First-principles data

cubic TiCo (Pm-3m) by r²SCAN (remark: doubtful) → net magnetic moment μ 0.44 Bohr magnetons per atom
monoclinic Mg3Co5O8 (Pm) by PBEsol (remark: not the ground state) → net magnetic moment μ 0.94 Bohr magnetons per atom
monoclinic MnSiCO (Cm), biaxially strained by -0.75% in the (001) plane by PBE → net magnetic moment μ 0.00 Bohr magnetons per atom
CaMnFeP2 (I-4m2), on the lattice of CaMnFeAs2 by PBE → net magnetic moment μ 0.27 Bohr magnetons per atom
FeVN2Cl2 (P-6m2), -2% uniaxial strain along [1-100] by rev-vdW-DF2 → net magnetic moment μ 0.75 Bohr magnetons per atom
MnVO2F4 (P31) by PBE+U → net magnetic moment μ 0.50 Bohr magnetons per atom
tetragonal PtFe3 (P4/mmm), fixed MnFe3 cell by LDA → net magnetic moment μ 1.93 Bohr magnetons per atom; vs measured: unstrained Fe0.75Pt0.25 (Pm-3m): saturation moment per atom 2.15 μB
cubic VCo2Ge (Fm-3m), at 8 GPa by LDA → net magnetic moment μ 0.50 Bohr magnetons per atom
tetragonal Eu2CdZn (P4/mmm), at 1 GPa by PBEsol → net magnetic moment μ 3.50 Bohr magnetons per atom
rhombohedral Eu2SSe (R-3m) by PBE → net magnetic moment μ 3.49 Bohr magnetons per atom
MnFeNi6 (P4/mmm), +2.4% uniaxial strain along [001] by PBE → net magnetic moment μ 1.23 Bohr magnetons per atom
trigonal VSnTe4 (P3m1) by PBE+D3(BJ) → net magnetic moment μ 0.26 Bohr magnetons per atom